First-principles data

DFT-r2SCAN predicts that orthorhombic SnGe₅Pb₂ (space group Pmm2) (-0.75% uniaxial strain along [001]) has a N(E) within ~0.2 eV of EF of 0.115 states/eV per atom, a total energy per atom referenced to zero strain of 0.280 meV atom⁻¹ and a uniaxial normal stress (compression negative) of -0.398 GPa. DFT-r2SCAN predicts that monoclinic Nb₇Ta₃ (space group C2/m) (-0.5% biaxial strain in the (010) plane) has a N(E) within ~0.2 eV of EF of 1.377 states/eV per atom, a total energy per atom referenced to zero strain of 0.583 meV atom⁻¹ and an average in-plane normal stress (+ tensile, − compressive) of -1.055 GPa. MVS gives PtCo3Al4 (space group P4/mmm) (+1.5% uniaxial strain along [110]) a N(E) within ~0.2 eV of EF of 0.366 states/eV per atom. DFT-PBEsol predicts that tetragonal Pb₂Pd₂Y (space group I4/mmm) has a N(E) within ~0.2 eV of EF of 0.549 states/eV per atom. DFT (LDA) gives orthorhombic CuNiY (space group Pmma) (+2% biaxial strain in the (100) plane, other dimensions held) a N(E) within ~0.2 eV of EF of 0.626 states/eV per atom, a total energy per atom referenced to zero strain of 8.776 meV atom⁻¹ and an average in-plane normal stress (+ tensile, − compressive) of 4.063 GPa. rSCAN gives NbRhAl5 (space group P4/mmm) a N(E) within ~0.2 eV of EF of 0.424 states/eV per atom. DFT-r2SCAN predicts that LaTaP2 (space group R-3m) has a N(E) within ~0.2 eV of EF of 0.358 states/eV per atom, a Fermi-surface average of vF of 4.515 10⁵ m/s, a VRH shear modulus G of 69.67 GPa, a Young's modulus (Voigt–Reuss–Hill average) of 175.9 GPa, a second-order elastic constant C11 of 206.5 GPa and a second-order elastic constant C12 of 64.04 GPa. DFT-r2SCAN predicts that tetragonal AlRu₆Ni (space group P4/mmm) has a N(E) within ~0.2 eV of EF of 1.200 states/eV per atom, a VRH shear modulus G of 122.4 GPa, a Young's modulus (Voigt–Reuss–Hill average) of 321.0 GPa, a second-order elastic constant C11 of 395.8 GPa, a second-order elastic constant C12 of 237.2 GPa and a second-order elastic constant C13 of 221.3 GPa. DFT-r2SCAN gives monoclinic Ni₃Ir₇ (space group C2/m) (+2.25% biaxial strain in the (001) plane) a N(E) within ~0.2 eV of EF of 1.050 states/eV per atom, a spin polarisation near the Fermi level of -10.23 % and a largest on-site spin moment of 0.800 μ_B. optB88-vdW gives Rh5Zn4Al (space group P4/mmm) a N(E) within ~0.2 eV of EF of 0.513 states/eV per atom. DFT-PBEsol predicts that tetragonal Pd₂CoMn₃ (space group P4/mmm) has a N(E) within ~0.2 eV of EF of 0.589 states/eV per atom, a spin polarisation near the Fermi level of 9.56 %, a largest on-site spin moment of 3.852 μ_B, an E_MCA (positive: easy axis, negative: easy plane) of 0.046 meV atom⁻¹, a MCA energy density (+ easy axis, − easy plane) of 0.555 MJ/m³ and an orbital moment m_orb of the most strongly magnetic element of 0.008 μ_B. DFT-r2SCAN gives tetragonal Fe₅ZrSc₄ (space group P4/mmm) (at 2 GPa) (remark: doubtful: the cell's symmetry or starting geometry may have kept it from a lower structure) a N(E) within ~0.2 eV of EF of 1.252 states/eV per atom. r2SCAN+SOC predicts that L10 FeNi (+2.25% shear strain between [001] and [110]) has a N(E) within ~0.2 eV of EF of 0.566 states/eV per atom, a largest on-site spin moment of 2.849 μ_B and a magnitude of the largest atomic orbital magnetic moment of 0.041 μ_B. Measurements on unstrained FeNi (alloy, Fm-3m) find an ordered moment of 2.6 μB (for Fe, neutron diffuse scattering). DFT-PBEsol gives tetragonal WUN₄ (space group P4/mmm) (+1% biaxial strain in the (001) plane) a N(E) within ~0.2 eV of EF of 0.428 states/eV per atom, a total energy per atom referenced to zero strain of 4.397 meV atom⁻¹ and an average in-plane normal stress (+ tensile, − compressive) of 6.306 GPa. DFT-PBEsol gives Ca2ScAuS6 (space group Fm-3m) (on the lattice of Ba2ScAuS6) a N(E) within ~0.2 eV of EF of 0.598 states/eV per atom. DFT-PBEsol gives hexagonal Ga₃Ru₂Ti₃ (space group P6̄2m) a N(E) within ~0.2 eV of EF of 0.684 states/eV per atom. WC gives tetragonal CoFeCaC₂ (space group I4̄m2) a N(E) within ~0.2 eV of EF of 0.422 states/eV per atom. r2SCAN+rVV10 predicts that trigonal NiCoPt (space group P3m1) has a N(E) within ~0.2 eV of EF of 0.980 states/eV per atom, a spin polarisation near the Fermi level of -65.97 % and a largest on-site spin moment of 2.112 μ_B. SCAN+rVV10 gives NiCuAl4 (space group P3m1) (-1% biaxial strain in the (10-10) plane) a N(E) within ~0.2 eV of EF of 0.312 states/eV per atom. MS1 predicts that monoclinic HgSnPb₂S₄ (space group P2/m) (on the lattice of Pb2SnHgSe4) has a N(E) within ~0.2 eV of EF of 0.086 states/eV per atom. DFT (LDA) predicts that tetragonal Al₂O (space group I4₁/amd) (on the lattice of Sc2O) has a N(E) within ~0.2 eV of EF of 0.316 states/eV per atom. optB86b-vdW gives trigonal Pt₃Co₄Fe₃ (space group P3m1) a N(E) within ~0.2 eV of EF of 1.053 states/eV per atom, a spin polarisation near the Fermi level of -65.16 % and a largest on-site spin moment of 2.732 μ_B. optB88-vdW gives tetragonal PtIr (space group I4₁/amd) a N(E) within ~0.2 eV of EF of 1.136 states/eV per atom and a Fermi-surface average of vF of 4.563 10⁵ m/s. DFT-PBEsol gives hexagonal TiW₂Te₆ (space group P6̄m2) a N(E) within ~0.2 eV of EF of 0.257 states/eV per atom.